Calculated properties

MACE-MPA-0 (machine-learned potential) run on CoNi7 [Fm-3m, no. 225] finished: V/N = 10.9 Å^3/atom
r2SCAN run on rubidium lead trichloride [R-3c, no. 167] finished: V/N = 34.3 Å^3/atom
GLLB-SC run on ordered Cd0.5Hg0.25Zn0.25S [Pm, no. 6] finished: theoretical band gap = 1.78 eV
AM05 run on LiScRhSb [F-43m, no. 216] finished: harmonic mean of the directional hole effective masses = 0.377 m_0, G_VRH = 62.85 GPa, E_VRH = 160.1 GPa, elastic modulus C11 = 169.6 GPa, elastic modulus C12 = 92.20 GPa
r2SCAN run on orthorhombic perovskite magnesium titanate [Pnma, no. 62] finished: V/N = 9.8 Å^3/atom [measured: MgTiO3 (R-3): volume 10.25 Å³/atom (diffraction)]
r2SCAN run on Gd6Cu2ZnAg3 [I4mm] finished: V/N = 23.1 Å^3/atom
PBEsol run on velikite (Cu2HgSnS4), under 4 GPa finished: spectral reflectance at 589 nm = 28.22 %, refractive index at 589 nm = 2.904, k at 589 nm = 0.971, refractive index at 193 nm = 2.086, k at 193 nm = 1.877
r2SCAN+SOC run on MnIrCoAl [P4/nmm, no. 129], uniaxial [001] strain of +2.4% finished: net magnetic moment μ = 1.12 μB per atom
SCAN+rVV10 run on VHg [R-3m, no. 166] (remark: not the ground state; doubtful: it relaxed to a cell whose proportions differ from the given one's by over 8%) finished: formation energy per atom = 0.27 eV atom⁻¹
HSE06 run on InGaAlSb3 [Cm, no. 8], uniaxial [001] strain of -1.5% finished: lowest zone-center optical phonon frequency (negative if imaginary) = 52.27 cm⁻¹
LDA run on MnCo2B4 [Immm], spins up-down-up-down finished: max. atomic spin moment ms = 1.230 μ_B, E − E(FM start) = 12.61 meV per Mn atom
r2SCAN+D4+SOC run on SiCl2F3I [Cmce, no. 64], under 1 GPa finished: harmonic mean of the directional hole effective masses = 1.253 m_0